tetragonal GeSi7 in I-42m by DFT (LDA) -> V/N 20 Å^3/atom
monoclinic Pt3PdGeSi3 in Pm by SCAN -> V/N 15 Å^3/atom
α-tantalum metal by PET-OMAD-S (machine-learned potential) -> V/N 18 Å^3/atom; vs expt.: volume 18.06 Å³/atom (diffraction)
orthorhombic Ta3Nb3Ga4 in Amm2 by DFT-PBEsol -> V/N 16 Å^3/atom
hexagonal CdGeAs4P2 in P-6m2, under 3 GPa by PET-OMat-S (machine-learned potential) -> V/N 19 Å^3/atom
Cu2BiSbO4 in P21/m by SevenNet-0+D3(BJ) (machine-learned potential) -> V/N 14 Å^3/atom
δ-V2O5 in C2/c by DFT (LDA) -> V/N 10 Å^3/atom; vs expt.: V2O5 (Pmmn): volume 12.80 Å³/atom (292 K, diffraction)
tetragonal barium ditelluride in I4/mcm by DFT-PBEsol -> V/N 37 Å^3/atom
bcc cobalt by MEAM (force field) -> V/N 11 Å^3/atom; vs expt.: Co (Fm-3m): volume 11.13 Å³/atom (diffraction)
rhombohedral MgNi4S6 in R-3 by MACE-MPA-0 (machine-learned potential) -> V/N 15 Å^3/atom
tetragonal NbSiO4 in I41md by DFT-r2SCAN -> V/N 10 Å^3/atom
monoclinic Ga3Al5N8 in Cm by MACE-MPA-0 (machine-learned potential) -> V/N 11 Å^3/atom
α-silicon nitride, -1.6% (0001) biaxial strain by GFN1-xTB (tight binding) -> V/N 11 Å^3/atom; vs expt.: unstrained Si3N4 (P31c): volume 10.49 Å³/atom (diffraction)
24R-silicon carbide in R3m by MACE-MPA-0 (machine-learned potential) -> V/N 11 Å^3/atom; vs expt.: volume 10.37 Å³/atom (24-layer polytype, diffraction)
rhombohedral Sc2InGaO6 in R3, -1.5% axial strain in the [11-20] direction by MACE-MPA-0 (machine-learned potential) -> V/N 12 Å^3/atom
monoclinic GeSiN2O in Cc, -1.5% (001) biaxial strain by DFT-PBE -> V/N 13 Å^3/atom
orthorhombic W2CoB2 in Immm by DFT-PBEsol -> V/N 10 Å^3/atom; vs expt.: volume 10.26 Å³/atom (diffraction)
trigonal GeSi3C3Sn in P3m1, -0.5% axial strain in the [1-100] direction by DFT-PBEsol -> V/N 14 Å^3/atom
hexagonal diamond silicon by GFN1-xTB (tight binding) -> V/N 22 Å^3/atom; vs expt.: Si (Fd-3m): volume 20.02 Å³/atom (diffraction)
monoclinic BiSbSe2Te in C2/m by PBE+D3(BJ) -> V/N 29 Å^3/atom
trigonal CaMg2Bi2 in P-3m1 by DFT-r2SCAN -> V/N 30 Å^3/atom; vs expt.: volume 29.76 Å³/atom (diffraction)
BiCl3 in Pm-3m, +1% biaxial strain in the (001) plane by DFT-PBE -> V/N 41 Å^3/atom; vs expt.: unstrained BiCl3 (Pna21): volume 27.58 Å³/atom (diffraction)
HgI in Pm-3m by rev-vdW-DF2 -> V/N 31 Å^3/atom; vs expt.: HgI (I4/mmm): volume 34.92 Å³/atom (150 K, diffraction)
cubic lutetium dihydride by PET-OMat-S (machine-learned potential) -> V/N 11 Å^3/atom; vs expt.: volume 10.62 Å³/atom (diffraction)
Cd2Hg2SeSTe2 in Pmm2, -0.75% biaxial strain in the (010) plane by Stillinger-Weber (force field) -> V/N 30 Å^3/atom
monoclinic Ti2VCN2 in C2/m, C2/m ordering by DFT-PBE -> V/N 10 Å^3/atom
trigonal LiAgB2Si2 in P-3m1, under 1.5 GPa by BLYP -> V/N 14 Å^3/atom
rhombohedral ScCuF4 in R-3m by SevenNet-0 (machine-learned potential) -> V/N 13 Å^3/atom
tetragonal CsLuScCAs in P42mc by PET-OMat-S (machine-learned potential) -> V/N 31 Å^3/atom
coloradoite (mercuric telluride) by DFT-PBEsol (remark: doubtful) -> V/N 35 Å^3/atom; vs expt.: volume 33.85 Å³/atom (diffraction)
orthorhombic TiHfSe4 in Imma by DFT-PBEsol -> V/N 23 Å^3/atom
Mn2P2O7 in C2/m, started as C2/m by MACE-MPA-0 (machine-learned potential) -> V/N 12 Å^3/atom; vs expt.: volume 11.45 Å³/atom (diffraction)